First-principles data

formula  symmetry  system  functional  result  measured
tetragonal palladium gallium telluride (PdGa₂Te₄)  I4/m, #87  spin polarisation off  r²SCAN+rVV10  ρ 6.16 g/cm^3; atomization energy per atom 3.29 eV/atom  -
monoclinic lanthanum copper nickel oxide (La₂CuNiO₅)  C2/c, #15  -  r²SCAN+U  cell volume per atom 13.0 Å^3/atom  -
tetragonal manganese tantalum oxide (Mn₂TaO₆)  P4₂nm, #102  -  r2SCAN  bulk modulus B0 214 GPa  -
triclinic Cu₃GeO₅  P1̄, #2  -  HSE06  calculated band gap Eg 3.34 eV  -
trigonal lithium manganese vanadium oxide (Li₆MnV₂O₆)  P3̄m1, #164  -  r²SCAN+U  ρ 3.67 g/cm^3; signed distance to the hull of all other phases (positive above) 91 meV per atom  -
monoclinic zinc hafnium oxide (ZnHf₂O₅)  P2₁/c, #14  -  r2SCAN  magnetization M 0.00 μB/atom  -
NaMoRe2O6  P-1  -  r2SCAN  magnetization M 0.00 μB/atom  -
TiTa2O6(O2)  F222  -  r2SCAN  heat of formation -2.71 eV/atom  -
monoclinic Ni-Ga compound NiGa  C2/m, #12  -  r2SCAN  heat of formation -0.36 eV/atom  NiGa (Pm-3m): formation enthalpy -89.7 kJ/mol (give or take 0.02, by high-temperature direct synthesis calorimetry)
trigonal cobalt tin tungsten oxide (CoSnWO₆)  P3̄1c, #163  -  r²SCAN+U+rVV10  heat of formation -1.89 eV/atom  -
triclinic FeKH₄P₄O₁₄  P1̄, #2  -  r²SCAN+U+rVV10  modulus of rigidity (G) 26 GPa; E 63 GPa  -
rhombohedral Ni₅Cm₄Hf₅Ge₄As₂F₁₀  R3m, #160  -  HSE06  calculated min. direct gap 1.22 eV; ρ 10.11 g/cm^3; signed distance to the hull of all other phases (positive above) 29 meV per atom  -